Tl$_{4}$SnS$_{4}$ in No. 215 by DFT (PBE) -> volume 31.1 Å³/atom; vs expt.: Tl4SnS4 (P21/c): volume 28.52 Å³/atom (293 K, diffraction)
Ga$_{5}$PAs$_{2}$Sb$_{2}$ in No. 160, at 4.5 gigapascals by PET-OMAD-S (machine-learned potential) -> volume 22.8 Å³/atom